First-principles data

Crystal & Symmetry & Functional & Cell volume per atom [Å³/atom] & expt. \\
\hline
Bi3SiS6 & Cmc21 & r2SCAN+rVV10 & 24.7 & - \\
VMg2O4 & I41/amd & r2SCAN+U & 10.3 & - \\
CoZnCaF6 & P-31c & r2SCAN+U & 13.0 & - \\
MgSeO4 & Pnma & DFT-r2SCAN & 12.4 & - \\
SrS2O7 & P-1 & DFT-r2SCAN & 18.9 & - \\
GaSr3Na3As4 & P63mc & r2SCAN+rVV10 & 27.1 & volume 27.33 Å³/atom (diffraction) \\
CoMnP2O8 & P21/m & r2SCAN+U & 11.2 & - \\
ZnCu2GeTeS3 & Cm & DFT-r2SCAN & 20.5 & - \\